DFT-HSE06 predicts that Ba<sub>2</sub>FeH<sub>6</sub> [Fm-3m] has a volume of 13.3 Å³/atom.
MS2 predicts that NaSnF<sub>2</sub>I [P2<sub>1</sub>/m] (remark: doubtful: it includes the strain energy of another functional's geometry) has an energy of formation of -1.88 eV/atom.
evGW0@r2SCAN predicts that Cs<sub>2</sub>PdS<sub>2</sub> [Cmc2<sub>1</sub>] has a theoretical smallest direct gap of 3.036 eV.
evGW0@r2SCAN gives ordered GeSe<sub>0.25</sub>Te<sub>0.75</sub> [Pm] (+0.8% strain applied along the [100] axis) a theoretical smallest direct gap of 0.421 eV.
HSE06+D3(BJ) gives sulfur (S) [I4/mmm] (at 2 GPa) (remark: without LO-TO splitting) a top optical phonon of 784 cm-1. In the lab, S (Fddd) at ambient pressure shows a highest zone-centre phonon of 476.8 cm⁻¹ (vibrational spectroscopy below 20 K).
DFT-r2SCAN gives RaCr<sub>2</sub>Bi<sub>2</sub> [I4/mmm] ((110) biaxial strain, ε = +1%) a net moment of 0.00 μB/atom.
r2SCAN+D3(BJ) gives In<sub>2</sub>Al<sub>2</sub>Ga<sub>2</sub>Te<sub>5</sub>Se [Cm] (uniaxially strained by +4.5% along [010], zero transverse strain) a theoretical smallest direct gap of 0.996 eV.
r2SCANh gives AlB<sub>3</sub>N<sub>3</sub>P [P-6m2] a theoretical smallest direct gap of 1.135 eV and a median energy of the optical transitions of 6.588 eV.